First-principles data

* Fe6Zn2CSe in P4/mmm: MACE-MPA-0 (machine-learned potential) (remark: without LO-TO splitting) highest-frequency Γ mode without LO–TO splitting 938 1/cm
* Ti2GaAl in Pmmm: PET-OMAD-S (machine-learned potential) volume per atom 15.4 Å^3/atom
* ordered GaSe₀.₇₅S₀.₂₅ in P3m1: PBE+D3(BJ) cell parameter a 3.738 Å, unit-cell parameter c 15.73 Å, density ρ 4.780 g cm⁻³, average nearest-neighbor distance ⟨d_NN⟩ 2.444 Å, shortest S–neighbor distance in the first coordination shell 2.394 Å, longest S bond length in the first coordination shell 2.394 Å
* Ca₂TiSiO₆ in P4/mmm, [110] axis strained uniaxially by +1%: DFT (PBE) calculated band gap 1.74 eV
* wurtzite lithium iodide: PBE0@PBE calculated direct band gap 6.146 eV; vs measured: LiI (P63mc): optical gap 6.12 eV (film, exciton spectrum)
* Co₁₀In₃Ga₂Si in Pm: DFT (PBE) E_form 0.03 eV per atom
* YAlGe in Cmcm: vdW-DF-cx density of states N(E) averaged over approximately E_F ± 0.2 eV 0.274 states/eV per atom
* hcp magnesium in P6₃/mmc, under 4 GPa: MACE-MPA-0 (machine-learned potential) frequency of the lowest Γ-point optical mode (negative values denote imaginary frequencies) 133.3 1/cm
* Cd2Nb in Fddd, on the lattice of Mg2Nb: DFT (PBEsol) calculated band gap 0.00 eV
* BiRuO₃ in P4mm: rev-vdW-DF2 density of states N(E) averaged over approximately E_F ± 0.4 eV 0.538 states/eV per atom
* TiWO₅ in Pmc2₁: DFT (r2SCAN) calculated band gap 2.59 eV
* chromium(III) oxide (Cr₂O₃) in R3̄c, biaxially strained by +2% in the (101̄0) plane: MACE-MPA-0 (machine-learned potential) strain energy E_s 8.115 meV/atom, avg. in-plane stress (+ = tension) 6.206 GPa
* ordered HfS₁.₅Se₀.₅ in P3m1, biaxially strained by -1.5% in the (0001) plane: hybrid DFT (HSE06) calculated band gap 0.93 eV
* Co₂CuAl₂ in I4/mmm: WC density of states N(E) averaged over approximately E_F ± 0.2 eV 0.774 states/eV per atom, DOS spin polarization near E_F -53.51 %, largest atomic spin magnetic moment 1.196 μ_B
* titanium diselenide (TiSe₂) in P4₂/nmc: DFT (LDA) volume per atom 20.1 Å^3/atom; vs measured: TiSe2 (P-3m1): volume 21.80 Å³/atom (diffraction)
* Pt₃Cd₃Sn₂ in Pmm2: DFT (PBEsol) (remark: doubtful: it includes the strain energy of another functional's geometry) E_form -0.07 eV per atom
* CdMn2Te3 in P3m1, -1% uniaxial strain along [0001]: DFT (PBEsol) density of states N(E) averaged over approximately E_F ± 0.4 eV 0.315 states/eV per atom, largest atomic spin magnetic moment 4.160 μ_B
* MgZn₂O₃ in Cm, uniaxial [010] strain of +2%, laterally clamped: HSE06@PBE calculated band gap 3.07 eV; vs measured: MgZn2O3 (alloy, P63mc): band gap 3.99 eV (film, optical transmission)
* CuGaPCl in R3m, [0001] axis strained uniaxially by +3%: DFT (PBEsol) volume per atom 20.5 Å^3/atom
* Li₄Fe₃NiO₈ in R3̄m, biaxially strained by -3.6% in the (0001) plane: WC net magnetic moment μ 0.32 μB per atom
* ZnIn₂GeO₆ in P6̄m2: MACE-MPA-0 (machine-learned potential) frequency of the lowest Γ-point optical mode (negative values denote imaginary frequencies) 59.14 1/cm
* RuRhCo₂ in Cm, biaxially strained by -2% in the (010) plane: DFT (PBE) volume per atom 12.1 Å^3/atom
* FeCo₂Ni₄Au in Pmm2: DFT (PBEsol) net magnetic moment μ 1.02 μB per atom
* ordered Ba₀.₅Sr₀.₅TiO₃ in Pm: GW (G₀W₀@PBE) calculated band gap 3.57 eV; vs measured: Ba0.5Sr0.5TiO3 (alloy, Pm-3m): optical gap 3.05 eV (film, spin-coated at 5500 rpm on Si(100), annealed 850 C, reflectance Tauc plot)